Calculated properties

PBE+D3(BJ) run on AlBAs2 (P-4m2) finished: directionally averaged hole effective mass (harmonic mean) = 0.223 m₀
GLLB-SC run on antifluorite sodium monosulfide (Fm-3m), pressure: 2 GPa finished: calculated band gap = 5.9 eV
r2SCAN meta-GGA run on MgGeN2 (magnesium germanium nitride) (R-3m), under uniaxial strain of +0.8% in the [0001] direction finished: calculated direct gap E_g,dir = 3.398 eV [experiment: MgGeN2 (Pna21): band gap = 4.28 eV (film, optical transmittance)]
DFT (PBEsol) run on antifluorite diberyllium carbide, pressure: 10 GPa finished: calculated band gap = 1.1 eV
WC run on fluorite-type Ga2Au, pressure: 5 GPa (remark: without LO-TO splitting) finished: highest optical phonon frequency at Γ = 170 1/cm
DFT (PBEsol) run on RhO2 (rhodium(IV) oxide) (P4_2/mnm) finished: DOS within ~0.2 eV of E_F = 0.601 states/eV per atom, G_Hill = 100.5 GPa, E_Hill = 268.1 GPa, elastic tensor component C11 = 307.6 GPa, elastic tensor component C12 = 252.7 GPa, elastic tensor component C13 = 193.3 GPa
DFT (PBEsol) run on Pt2Ga3 (P-3m1) finished: phonon-limited in-plane resistivity ρ_ab at room temperature = 12.93 μΩ cm, phonon-limited resistivity along the c axis at room temperature = 26.11 μΩ cm, EPC constant λ = 0.360, electron mean free path at room temperature = 11.66 nm
DFT (PBEsol) run on alpha-caesium chloride finished: double refraction (n_e − n_o) = 0.000
r2SCAN meta-GGA run on GeSi3 (P-4m2), biaxial ε_∥ = -0.8%, (001) plane finished: calculated band gap = 0.5 eV
PBEsol on HSE06 bands with spin–orbit coupling run on InNaSe2 (R-3m) finished: mobility of holes parallel to the basal plane at room temperature = 14.93 cm2/V·s, hole mobility parallel to c at room temperature = 2.358 cm2/V·s, mean μ_p within the strained plane at room temperature = 14.93 cm2/V·s, hole mobility perpendicular to the strained plane at room temperature = 2.358 cm2/V·s
PET-OMAD-S (machine-learned potential) run on Si2GeSn (Pmm2), biaxial ε_∥ = +2.25%, (001) plane (remark: without LO-TO splitting) finished: highest optical phonon frequency at Γ = 431 1/cm
WC run on RbO3I (R3m) finished: calculated direct gap E_g,dir = 1.599 eV [experiment: band gap = 4.0 eV (powder)]
SevenNet-0 (machine-learned potential) run on NaN3 (R-3m), +3% uniaxial strain along [11-20] finished: E_strain = 1.102 meV/atom, σ (uniaxial, tension positive) = 0.742 GPa
PW91 run on Al2AgTi (P4/mmm) (remark: without LO-TO splitting) finished: highest optical phonon frequency at Γ = 325 1/cm
DFT (PBEsol) run on MoRuCSi (P3m1) (remark: without LO-TO splitting) finished: highest optical phonon frequency at Γ = 590 1/cm
RPBE run on NbC (columbium carbide) (Cmcm) finished: E_form = -0.3 eV per atom [experiment: NbC (B1, Fm-3m): formation enthalpy = -33.7 kcal/mol (298 K)]